Within hybrid DFT (HSE06), a neutral Ga-on-Ir antisite defect (8-fold site) in La-Ir-Ga compound La3Ir3Ga2 in P21/m (32-atom supercell, elemental reference states) (remark: doubtful: it includes the strain energy of another functional's geometry) is found to have a defect formation energy of 0.62 eV.

Within HISS, the W-Pd compound WPd7 in I4/mmm is found to have a mean density of states in a window of roughly ±0.4 eV centred on E_F of 0.497 states/eV per atom.

Within hybrid DFT (HSE06), a substitutional Cd impurity at the Ti site in LN-type zinc metatitanate (1/8 substitution) is found to have a cell parameter a of 5.112 Å, a c of 13.94 Å, an average bond length at the dopant site (3 nearest neighbors) of 2.122 Å and a relative change in volume per atom of 2.816 %.

Within HISS, a (100)-oriented surface of Ba2UCuO6 (barium uranium copper oxide) in I4/m (film thickness 8.5 Å) (remark: doubtful) is found to have an E_vac − E_F of 5.22 eV.

Within r2SCAN+rVV10, a (11-20)-oriented surface of ZnAlAsS in R3m (film thickness 3.9 Å) is found to have an ionization potential (IP) of 6.15 eV.

Within r2SCAN+D3(BJ), a nanosheet of VSn2Se6 (vanadium tin selenide) in P-31m (number of layers: 2) is found to have an avg. NN distance r_NN of 2.534 Å, a distance between the outermost atomic planes of 8.980 Å and an average spacing between neighboring layers of 5.975 Å.

A (001)-oriented surface of Hf3Ti2N5 (hafnium titanium nitride) in I4/mmm (film thickness 11.0 Å) was studied in hybrid DFT (HSE06) (remark: doubtful: it includes the strain energy of another functional's geometry), where its E_surf equals 1.22 J/m2.

Nb5Te4 (niobium telluride) in I4/m was studied in PET-MAD-S 1.6 (machine-learned potential), where its V/N equals 22.4 Å3/atom. As measured, Nb5Te4 (I4/m) has a volume of 21.63 Å³/atom (diffraction).

A neutral U vacancy in UPd2Al3 in P6/mmm (36-atom cell, from the pure elements) was studied in DFT (r2SCAN) (remark: not the ground state; doubtful: it includes the strain energy of another functional's geometry), where its defect formation energy equals 3.61 eV.

Within vdW-DF-cx, a film with its surfaces parallel to the (001) planes of Mg-Sc-Zr compound Mg2Sc2Zr (about 11 Å thick, orientation given in the ordered crystal's axes, with lithium in place of the outermost magnesium) is found to have a mean density of states in a window of roughly ±0.2 eV centred on E_F of 0.952 states/eV per atom.

Within SCAN+rVV10, a substitutional Cl impurity at the Te site in coloradoite (mercury(II) telluride) (1/16 substitution) (remark: doubtful) is found to have a substitution energy of -0.38 eV.

Within hybrid DFT (HSE06), a substitutional Sn impurity at the In site in Sr-Pt-Zn-In compound Sr2Pt4Zn3In in P-4m2 (1/4 substitution) is found to have a substitution energy of -0.11 eV.

Within DFT-PBEsol, a (110)-oriented surface of NaTaN2 (sodium tantalum nitride) in I-42d (film thickness 7.5 Å) is found to have an E_surf of 1.94 J/m2.

Within DFT-PBEsol, a neutral Ni-on-Ge antisite defect (4-fold site) in Ca2Ni4CuGe3 (calcium nickel copper germanide) in P-4m2 (30-atom supercell) is found to have a mean density of states in a window of roughly ±0.4 eV centred on E_F of 0.651 states/eV per atom.

Within MEAM (force field), the (11-20) surface of FeCo2Ni2 in R3m (6.1 Å film) is found to have an E_surf of 2.10 J/m2.

V2Se3 (vanadium selenide) in Cm was studied in BEEF-vdW (remark: doubtful: it includes the strain energy of another functional's geometry), where its ΔE_f equals -0.57 eV/atom.